| compound | space group | case | functional | remark | result | experimental value |
|---|---|---|---|---|---|---|
| PbCd3Se2Te2 | #6 | neutral Te antisite on the Pb site, 32 atoms per supercell, pure elements as reference | hybrid DFT (HSE06) | - | ΔE_f 1.86 eV | - |
| VMoNbS6 | #8 | 2D sheet, 1-layer | DFT (LDA) | - | conduction band minimum below the vacuum level 6.08 eV | - |
| ordered Cs0.2Rb0.8I | #71 | Te dopant on an I site (site 1 of 3), 1-in-15 replacement | DSH | doubtful | computed width of the largest electronic gap close to E_F 3.264 eV | - |
| ordered In0.6Ga0.4As0.2Sb0.8 | #44 | - | MACE-MPA-0+D3(BJ) (machine-learned potential) | - | lowest optical phonon frequency at Γ (imaginary shown as negative) 36.00 cm⁻¹ | - |
| LaAlS3 | #167 | - | rSCAN | - | average volume per atom 20.4 Å³ per atom | - |
| Rb2CuTaSe4(010) surface | #70 | t_film = 13.8 Å | DFT-PBEsol | - | conduction band minimum below the vacuum level 2.91 eV | - |
| SrMgAg2Zn2 | P-3m1 | (11-20) surface, 9.0 Å film | DFT (r2SCAN) | doubtful | near-Fermi-level density of states (DOS, window half-width ≈ 0.2 eV) 0.478 states/eV per atom | - |
| PuReB2 | #62 | neutral Re antisite on the Pu site, 32-atom supercell | DFT (LDA) | - | near-Fermi-level density of states (DOS, window half-width ≈ 0.4 eV) 1.232 states/eV per atom; electron spin polarization in an energy window around E_F 9.38 %; total spin moment per cell 4.076 μ_B; highest spin magnetic moment among all atomic sites 3.924 μ_B | - |
| Sn2PtS6 | #12 | - | rev-vdW-DF2 | - | directional harmonic mean hole mass ⟨1/m_h*⟩⁻¹ 0.537 m0 | - |
| Mg6ZnGa | I4/mmm | Tl substituting for Ga, 1 in 5 | DFT (r2SCAN) | - | substitution energy E_sub 0.42 eV | - |
| Cd2HgSe2Te | #8 | Cl dopant on a Se site (next to 2 Cd and 2 Hg), 1-in-12 replacement | DFT (r2SCAN) | - | substitution energy E_sub -0.02 eV | - |
| TlHgInBr5Cl | #1 | - | DFT-PBEsol | - | average electronic part of the relative permittivity 4.415; polarization-averaged long-wavelength refractive index 2.101 | - |
| titanium disilicide | #153 | Cd dopant on a Ti site, 1-in-9 replacement | hybrid DFT (HSE06) | - | near-Fermi-level density of states (DOS, window half-width ≈ 0.4 eV) 0.278 states/eV per atom | - |
| Cu4Cd2HfSnS8 | #38 | - | DFT-PBEsol | doubtful: it relaxed to a cell whose proportions differ from the given one's by over 8% | average volume per atom 20.6 Å³ per atom | - |
| V2Cr2GaSe8 | #44 | - | CHGNet 0.3.0 (machine-learned potential) | - | average volume per atom 21.5 Å³ per atom | - |
| Mn2Al2SiGe | Imma | - | PET-OMat-S (machine-learned potential) | - | Hill shear modulus 64.49 GPa; Young's modulus (Voigt–Reuss–Hill average) 165.7 GPa; maximum zone-centre phonon frequency ω_max of the modelled cell 387.4 cm⁻¹; E_mix (ref. MnAlGe and MnAlSi, both P4/nmm) 5.397 meV/atom; Poisson's ratio (Voigt–Reuss–Hill average) 0.284; longitudinal sound velocity v_l (polycrystalline) 6.479 km s⁻¹ | - |
| Cd2Sn4Zn2O7N | P1 | close pair | optPBE-vdW | doubtful: it includes the strain energy of another functional's geometry | pair interaction energy (negative = attractive) -0.043 eV | - |
| CsYbS2 | #194 | - | DFT (r2SCAN) | - | lattice parameter along the a axis 4.058 Å; unit-cell parameter c 15.99 Å | a = 4.022 Å |
| Ti2NbCo(110) surface | #123 | t_film = 8.5 Å | DFT-PBEsol | - | work function φ 4.19 eV | - |
| SrNi6P2 | #123 | neutral native Ni interstitial, 36-atom supercell | PBEsol+DMFT | - | largest persistent d-electron local moment in the paramagnet 0.441 μ_B; maximum instantaneous local moment of a d shell 1.042 μ_B | - |
| TaWSi | Pnma | - | DFT-PBEsol | - | near-Fermi-level density of states (DOS, window half-width ≈ 0.4 eV) 0.601 states/eV per atom | - |
| RhCo2Al4 | #166 | neutral vacancy on the Rh sublattice, 28-atom supercell | HISS | - | near-Fermi-level density of states (DOS, window half-width ≈ 0.4 eV) 0.441 states/eV per atom | - |
| Ru3RhPt2(11-20) surface | #156 | t_film = 4.1 Å | hybrid DFT (HSE06) | - | work function φ 4.74 eV | - |
| GaAl2P2Sb | #44 | - | B1WC | - | computed width of the largest electronic gap close to E_F 1.524 eV; computed gap between the highest occupied and lowest unoccupied levels 1.524 eV | - |